Simulation summary

PBE run on CsLaAl₂As₂ [Pm, monoclinic] finished: volume per atom = 35 Å3/atom
PET-OMat-S (machine-learned potential) run on ZrMo₃Si₄ [Pmm2, orthorhombic] (remark: doubtful: it relaxed to a cell whose proportions differ from the given one's by over 8%) finished: shear modulus (VRH average) = 65.15 GPa, VRH Young's modulus = 172.9 GPa
PET-MAD-S 1.6 (machine-learned potential) run on TlIn [Imma] finished: total-energy difference E − E(ordered R3̄m) = 3.033 meV per atom
PBEsol run on hexagonal hafnium diboride, -1.5% [0001] uniaxial strain finished: lattice parameter a = 3.136 Å, c lattice constant = 3.397 Å, D_calc = 11.49 g/cm^3, average nearest-neighbour interatomic distance = 2.034 Å, minimum first-shell coordination distance d_min of B = 1.810 Å, maximum first-shell bond length around boron = 1.810 Å; vs measured: unstrained HfB2 (AlB2 type, P6/mmm): density = 11.2 g/cm³ (X-ray density); unstrained HfB2 (P6/mmm): a = 3.142, c = 3.477 Å (powder, 300 K, X-ray diffraction)